1. Y2C electride (R-3m): B3LYP total magnetic moment per atom 0.00 μB/atom
2. rock-salt YbSe (Fm-3m), on the r2SCAN+rVV10 structure: HISS calculated E_gap 1.29 eV; vs experiment: band gap 1.45 eV (upper end of a quoted experimental range)